First-principles data

formula & symmetry & case & experimental value & theory & remark & result \\
\hline
GaIn₃As₄ & No. 25 & - & Ga0.25In0.75As (alloy, F-43m): thermal conductivity 0.08 W/(cm K) (polycrystal, 300 K) & PET-MAD-S 1.6 (machine-learned potential) & - & direction-averaged lattice contribution to the thermal conductivity at 300 K 15.22 W m-1 K-1; κl,avg (300 K, no isotope scattering) 15.26 W m-1 K-1 \\
Mg₂BaO₃ & No. 71 & pressure: 2 GPa & - & PET-OMAD-S (machine-learned potential) & - & direction-averaged lattice contribution to the thermal conductivity at 300 K 9.128 W m-1 K-1; κl,avg (300 K, no isotope scattering) 9.319 W m-1 K-1 \\
wurtzite ZnS & No. 186 & uniaxial strain ∥ [1-100]: +0.75% & ZnS (cubic, F-43m): thermal conductivity 27 W/(m K) (single crystal, undoped); unstrained ZnS (phase not stated): thermal conductivity 0.27 W/(cm K) (300 K, pulse method); unstrained ZnS (wurtzite, P63mc): thermal conductivity 27 W/(m K) (in the basal plane) & r²SCAN & - & direction-averaged lattice contribution to the thermal conductivity at 300 K 33.50 W m-1 K-1; lattice thermal conductivity κ⊥ (normal to c) at 300 K 33.58 W m-1 K-1; lattice thermal conductivity parallel to c (300 K) 33.35 W m-1 K-1; κl,avg (300 K, no isotope scattering) 36.95 W m-1 K-1 \\
příbramite (CuSbSe₂) & - & - & thermal conductivity 2 W/(m K) (polycrystal, 295 K) & r²SCAN & doubtful & direction-averaged lattice contribution to the thermal conductivity at 300 K 1.528 W m-1 K-1; κl,avg (300 K, no isotope scattering) 1.533 W m-1 K-1 \\
rutile MgF₂ & No. 136 & [001], [110] shear strain component = +1.5% & unstrained MgF2 (P42/mnm): thermal conductivity 14.7 W/(m K) (polycrystal, hot-pressed), thermal conductivity 21 W/(m K) (single crystal, in the basal plane), thermal conductivity 30 W/(m K) (single crystal, along c) & PET-MAD-S 1.6 (machine-learned potential) & - & direction-averaged lattice contribution to the thermal conductivity at 300 K 21.92 W m-1 K-1; lattice thermal conductivity κ⊥ (normal to c) at 300 K 18.17 W m-1 K-1; lattice thermal conductivity parallel to c (300 K) 29.43 W m-1 K-1; κl,avg (300 K, no isotope scattering) 22.27 W m-1 K-1 \\
Zn₄S₃O & No. 186 & - & - & PET-MAD-S 1.6 (machine-learned potential) & - & direction-averaged lattice contribution to the thermal conductivity at 300 K 22.00 W m-1 K-1; lattice thermal conductivity κ⊥ (normal to c) at 300 K 20.60 W m-1 K-1; lattice thermal conductivity parallel to c (300 K) 24.78 W m-1 K-1; κl,avg (300 K, no isotope scattering) 23.52 W m-1 K-1 \\
GeSiO₄ & No. 47 & - & - & PET-MAD-S 1.6 (machine-learned potential) & - & direction-averaged lattice contribution to the thermal conductivity at 300 K 38.27 W m-1 K-1; κl,avg (300 K, no isotope scattering) 39.96 W m-1 K-1 \\
ZnMg₃O₄ & No. 187 & pressure: 3 GPa & - & r²SCAN & - & direction-averaged lattice contribution to the thermal conductivity at 300 K 37.26 W m-1 K-1; lattice thermal conductivity κ⊥ (normal to c) at 300 K 33.50 W m-1 K-1; lattice thermal conductivity parallel to c (300 K) 44.78 W m-1 K-1; κl,avg (300 K, no isotope scattering) 38.98 W m-1 K-1 \\